Computed values

[r2SCAN meta-GGA] NiW23N48 (space group C2, #5): V/N = 20 Å³ per atom
[an optimally tuned hybrid with spin-orbit coupling] ZnInAsTe (space group Pmm2, #25): calculated E_gap = 1.1 eV
[r2SCAN+D4] 1T-tantalum disulfide (space group P-3m1, #164): total magnetic moment per atom = 0.0 μB per atom
[r2SCAN meta-GGA] Y15Bi16NiO48 (space group P1, #1): enthalpy of formation = -2.4 eV/atom
[an estimate of Ce³⁺'s light (r2SCAN+U ΔSCF and a learned potential's force constants)] Ba3Sc4O9 (space group R-3m, #166): predicted Stokes shift ΔS of the Ce³⁺ activator = 0.45 eV, estimated FWHM of each of the two Ce³⁺ emission bands at room temperature = 278 meV
[r2SCAN meta-GGA] ScHf2Sb (space group Cmcm, #63): V/N = 23 Å³ per atom
[r2SCAN+rVV10] ZnIn2SnAs4 (space group I-42m, #121): V/N = 27 Å³ per atom
[an estimate of Ce³⁺'s light (PBEsol ΔSCF and a learned potential's force constants, scaled to measurement)] calcium ferrite-type CaAl2O4 (space group Pnma, #62): estimated Ce³⁺ 5d→4f emission energy = 2.28 eV
[r2SCAN meta-GGA] palladium diselenide (PdSe2) (space group C2/c, #15): incompressibility = 54 GPa
[r2SCAN meta-GGA] TiWB (space group C2/m, #12): G = 181 GPa, E-modulus = 441 GPa
[the study of doping limits (r2SCAN, against HSE06's band edges)] Y3BiS6 (space group P21/m): n-type Fermi-level pinning position below the conduction band edge = 0.74 eV, p-type dopability limit above the valence band edge = 0.55 eV
[r2SCAN meta-GGA] Sr2Cu3Sn5 (space group Ibam), (021) surface: specific surface energy = 0.6 J/m^2
[r2SCAN meta-GGA] Zr6CN2(110) (space group C2/m, #12): E_vac − EF = 3.0 eV
[r2SCAN meta-GGA] Rh2TaGa(211) (space group Fm-3m, #225): E_vac − EF = 4.3 eV
[r2SCAN+rVV10] orthorhombic Ba2SiO4 (space group Pnma): conduction-band density of states effective mass = 0.71 m_e, hole density-of-states effective mass = 11.27 m_e, minimum energy separation to the next conduction band for states near the CBM = 0.19 eV, electron effective mass in the lightest direction = 0.59 m_e, heaviest principal electron mass = 0.98 m_e, energy separation between the CBM and the opposite-spin conduction band edge = 0.00 eV
[r2SCAN+U, scaled to measurement] CuZn2AlS4 (space group I-42m, #121): r2SCAN+U-derived photon energy of Mn(II) emission = 2.10 eV
[r2SCAN meta-GGA] CaGdO2 (space group R-3m), interstitial N (remark: with one O atom pushed out of its site, with the framework broken): binding energy Eb of one inserted N atom = 1.70 eV
[r2SCAN meta-GGA] Mg2Pt2Ga (space group Immm): ρ = 9.76 g/cm³, energy above the convex hull of competing phases = -2 meV per atom, cohesive energy of the solid = 4.36 eV/atom, N(EF) = 0.29 per eV per atom
[r2SCAN+rVV10] K5Se3 (space group I4/m, #87): V/N = 31 Å³ per atom
[r2SCAN meta-GGA] CaB2C6 (space group Cmmm, #65): incompressibility = 138 GPa
[r2SCAN meta-GGA] ilmenite-type CoMnO3(0001): specific surface energy = 1.1 J/m^2
[HSE06 hybrid DFT] LiBeP (space group P4/nmm, #129): calculated E_gap = 1.8 eV
[r2SCAN+rVV10] Mo8BrF47(103) (space group I4mm, #107) (remark: perhaps lowered by a distortion): specific surface energy = 0.0 J/m^2
[an optimally tuned hybrid with spin-orbit coupling] LiCuCl4 (space group P21/c, #14): calculated E_gap = 2.2 eV
[G0W0 from r2SCAN] MgZnO2 (space group P3m1, #156), start: r²SCAN: lowest direct r2SCAN+G0W0 bandgap = 4.28 eV, r2SCAN-based G0W0 direct–fundamental gap difference = 0.00 eV [observed: MgZnO2 (alloy, P63mc): band gap = 4.5 eV (film)]
[HSE06 hybrid DFT] Ca12V7ReO32 (space group P1): calculated minimum direct band gap = 2.15 eV
[r2SCAN+rVV10] La5SbTe4 (space group I4/mmm, #139): incompressibility = 60 GPa
[revTPSS] FeCo4Al3 (space group Im-3m, #229): calculated E_gap = 0.0 eV
[r2SCAN meta-GGA] ScCd3 (space group P63/mmc), (21-30) surface: specific surface energy = 0.9 J/m^2
[r2SCAN meta-GGA] PrTh (space group R-3m, #166): enthalpy of formation = 0.0 eV/atom
[r2SCAN+rVV10] SbSe2(001) (space group C2/m, #12): semilocal ionisation potential IP = E_vac − EV = 4.92 eV, E_vac − E_CBM (semilocal DFT) = 4.04 eV
[r2SCAN meta-GGA] Heusler Fe2TiAl: incompressibility = 194 GPa